rutile tin dioxide (P42/mnm), (1 1 0) slab, film 10.1 angstroms in thickness; DFT-PBEsol; ionization energy 7.31 eV [experimental value: SnO2 (P42/mnm): ionisation energy = 8.6 eV]
rock-salt tin selenide (Fm-3m), (0 0 1) slab, film 9.1 angstroms in thickness; DFT-PBEsol; ionization energy 4.29 eV [experimental value: SnSe (orthorhombic (GeS-type, Pnma)): ionisation energy = 4.92 eV ((100) face, XPS secondary cut-off)]
PbSe, sheet; DFT-r2SCAN; ionization energy 4.68 eV
C1 Ge4 Si5 (Imm2), (1 0 0) slab, film 7.5 angstroms in thickness; PBEsol0; ionization energy 5.38 eV
MgCdSSe (R3m), (11-20) surface, 4.2 Å film; PBE+D4; ionization energy 6.20 eV
1T-SnSe2 (P-3m1), sheet, 3 layers; r²SCAN+D3(BJ); ionization energy 6.22 eV
sodium hexafluoroarsenate (NaAsF6), film with its surfaces parallel to the (001) planes, thickness ≈ 8 Å, indices referred to the ordered cell; DFT-HSE06; ionization energy 11.71 eV
MgZnO2 (P-6m2), (11-20) surface, 3.5 Å film; DFT-r2SCAN; ionization energy 4.94 eV
Be1 S2 Zn1 (R3m), (11-20) slab, film 3.6 angstroms in thickness; DFT-PBE; ionization energy 6.45 eV
InGaPAs (R3m), (11-20) surface, 8.3 Å film; DFT (LDA); ionization energy 5.26 eV
chromium sulfide bromide (CrSBr) (Pmmn), 2D sheet, 2 monolayers; rev-vdW-DF2; ionization energy 5.88 eV
lithium chloride (LiCl), film with its surfaces parallel to the (110) planes, roughly 7 angstroms thick; HSE06@PBE; ionization energy 7.78 eV